Simulation summary

When Sn2S3Se in P3m1 (-1.2% biaxial strain in the (0001) plane) is calculated with revPBE+D3(BJ), the calculated minimum direct band gap is 1.110 eV.
We ran SevenNet-l3i5 (machine-learned potential) on RuCo<sub>2</sub>NiSi<sub>8</sub> in P2/m and found that its softest optical mode frequency at q = 0 (negative if unstable) is 14.83 cm⁻¹.
As measured, LiInSe2 (orthorhombic, Pna21) has a band gap of 2.86 eV (direct). When chalcopyrite LiInSe2 in I-42d is calculated with TASK, the calculated minimum direct band gap is 3.015 eV.
We ran DFT (PBEsol) on MnNiAsBr in P3m1 (at a pressure of 16 GPa) and found that its magnetic moment is 0.7 μ_B/atom.
We ran DFT (r2SCAN) on Na2Mn2AsSb in P4mm (remark: not the ground state) and found that its calculated bandgap energy is 0.0 eV.
We ran MACE-MPA-0+D3(BJ) (machine-learned potential) on magnesium tin nitride (MgSnN<sub>2</sub>) in P3m1 (-3% equibiaxial strain in (0001), other strain components zero) and found that its strain energy E<sub>s</sub> is 27.31 meV atom⁻¹ and its average in-plane normal stress (+ tensile, − compressive) is -11.20 GPa.
We ran PBE+D3(BJ) on HgSiSb<sub>2</sub> in R3m and found that its cell volume per atom is 30 Å³ per atom.
We ran PBE+D3(BJ) on MoVS<sub>4</sub> in P-3m1 (uniaxial [1-100] strain of +1%) and found that its calculated bandgap energy is 0.0 eV.
We ran DFT (PBEsol) on In<sub>2</sub>PAs in P-4m2 (under biaxial strain of +1.2% in the (001) plane) and found that its strain energy E<sub>s</sub> is 1.795 meV atom⁻¹ and its average in-plane normal stress (+ tensile, − compressive) is 0.884 GPa.
When Ta3NbO10 in Pmm2 (+1% biaxial strain in the (001) plane) is calculated with DFT (PBEsol), the m<sub>e</sub>* is 0.56 m₀.
Measurements on Li6NBr3 (Fm-3m) find a volume of 17.59 Å³/atom (diffraction). When Li<sub>6</sub>NBr<sub>3</sub> in Fm-3m is calculated with DFT (PBEsol), the cell volume per atom is 18 Å³ per atom.
When Cu<sub>2</sub>TlSe<sub>2</sub> in I4/mmm (under biaxial strain of -2.4% in the (100) plane) is calculated with DFT (PBEsol), the average DOS within approximately ±0.2 eV of the Fermi level is 0.466 states/eV per atom, the strain energy E<sub>s</sub> is 5.786 meV atom⁻¹ and the average in-plane normal stress (+ tensile, − compressive) is -1.855 GPa.
We ran optB88-vdW on GaAlAsSb in P3m1 and found that its E<sub>form</sub> is -0.3 eV atom⁻¹.
We ran DFT (PBE) on Co3InN in Pm-3m and found that its E<sub>form</sub> is 0.0 eV atom⁻¹.
We ran DFT (PBEsol) on Mn<sub>2</sub>V<sub>2</sub>GeSi in P4mm (remark: not the ground state) and found that its volumetric mass density is 6.830 g/cc, its average nearest-neighbor distance ⟨d<sub>NN</sub>⟩ is 2.372 angstrom, its lattice parameter a is 3.427 angstrom, its lattice parameter c is 6.468 angstrom and its avg. 1NN shell distance (Mn site) is 2.664 angstrom.
We ran HSEsol on SnCSi<sub>6</sub> in P-42m (under biaxial strain of -1.5% in the (001) plane) and found that its calculated bandgap energy is 0.4 eV.
We ran SevenNet-0 (machine-learned potential) on Ce<sub>2</sub>RuBiO<sub>6</sub> in P4/mmm (remark: without LO-TO splitting) and found that its highest-frequency Γ mode without LO–TO splitting is 623 cm⁻¹.
As measured, Ge3N4 (P63/m) has a = 8.038, c = 3.074 Å (powder). As measured, Ge3N4 (rhombohedral, R-3) has a density of 5.25 g/cm³ (pycnometry). When β-germanium nitride in P6<sub>3</sub>/m (initial symmetry P63/m) is calculated with DFT (PBE), the lattice parameter a is 8.157 angstrom, the lattice parameter c is 3.124 angstrom, the volumetric mass density is 5.054 g/cc, the average nearest-neighbor distance ⟨d<sub>NN</sub>⟩ is 1.860 angstrom and the shortest interatomic distance involving Ge is 1.858 angstrom.
When HfTiSi<sub>2</sub> in P2<sub>1</sub>/m (uniaxial [010] strain of +2%) is calculated with DFT (LDA), the average DOS within approximately ±0.2 eV of the Fermi level is 0.257 states/eV per atom, the strain energy E<sub>s</sub> is 3.789 meV atom⁻¹ and the applied uniaxial stress (σ > 0 for tension) is 4.133 GPa.
We ran HSE03 on ScAlN<sub>2</sub> in P3m1 (at a pressure of 12 GPa) and found that its calculated minimum direct band gap is 4.448 eV.
We ran DFT (PBEsol) on CoAu2AgSn4 in P2/m (-0.5% uniaxial strain along [010]) and found that its longest Ag bond length in the first coordination shell is 2.825 angstrom and its average transverse strain is 0.199 %.
Experiment gives Ta2O5 (Pmmm) a volume of 12.73 Å³/atom (diffraction). When tantalum pentoxide (Ta<sub>2</sub>O<sub>5</sub>) in C2/m is calculated with DFT (PBE), the cell volume per atom is 19 Å³ per atom.
We ran GLLB-SC on MgPb<sub>2</sub>S<sub>2</sub>Se in Imm2 (+1.5% equibiaxial strain in (100), other strain components zero) and found that its m<sub>e</sub>* is 0.28 m₀.
We ran DFT (PBEsol) on Ga<sub>7</sub>AlP<sub>3</sub>As<sub>5</sub> in Pm (+2% equibiaxial strain in (001), other strain components zero) and found that its calculated minimum direct band gap is 0.625 eV.